formula & space group & system & theory & result & experiment \\
\hline
MnP-type IrSi & - & - & r²SCAN & heat of formation -0.7 eV per atom & formation enthalpy = -129 kJ/mol \\
La3In5O12 & Ia-3d & wavelength: 213, thickness: 1200, diameter: 40, bias: 3, gap: HSE06, bands: semilocal & AMSET (on r2SCAN's bands) & photodiode electron mobility μn 100.3 cm²/Vs; μh (photodiode) 2.8 cm²/Vs & - \\
Ni3Si & Pm-3m & spin-orbit: if heavy & r²SCAN & r2SCAN electron-phonon resistivity at 300 K in the lowest-resistivity direction, including any SOC correction 36.36 μΩ cm; resistivity anisotropy ρ_max/ρ_min (r2SCAN, with any spin-orbit correction) 1.00; r2SCAN Ziman electron-phonon resistivity at 77 K, SOC-corrected where applicable 5.07 μΩ cm; temperature coefficient of the phonon-limited resistivity at 300 K (r2SCAN, with any spin-orbit correction) 0.375 % per K; Drude transport lifetime τtr at T = 300 K 34.7 fs; r2SCAN plasma frequency 1.97 eV & - \\
Ni5O8 & C2/m & - & r2SCAN+U & modulus of rigidity (G) 63 GPa; elastic modulus 160 GPa & - \\
Cs6NiAs2 & Cmcm & - & r²SCAN & square root of the Fermi-surface average of v_F² 3.70 10⁵ m/s; plasma frequency anisotropy ωp,mid/ωp,min 4.5 & - \\
CuHgCdInS4 & I-4 & (103) surface & r2SCAN+rVV10 & surface energy σ 0.7 J m⁻² & - \\
MnCd2In4Pb2 & C2/m & - & r²SCAN & crystal density 8.34 g/cm^3; energy above the convex hull of competing phases 85 meV/atom; cohesive energy 2.23 eV per atom; density of states at the Fermi energy 0.43 per eV per atom & - \\
Ca3GaN & Pm-3m & (221) surface & r²SCAN & surface energy σ 0.8 J m⁻² & - \\
LaBr2 & I4/mmm & - & rev-vdW-DF2 & calculated electronic band gap 0.0 eV & - \\
KAuS & Cmcm & - & DD-RSH-CAM with spin-orbit coupling & calculated electronic band gap 3.9 eV & - \\
Na2LiMgB6C6 & P312 & - & PBEsol with the coupling to phonons & electronic specific heat coefficient γ 12.36 mJ/(mol K²) & - \\
Mo8BS16Cl3 & R32 & - & r2SCAN+rVV10 & magnetization M 0.0 μB/atom & - \\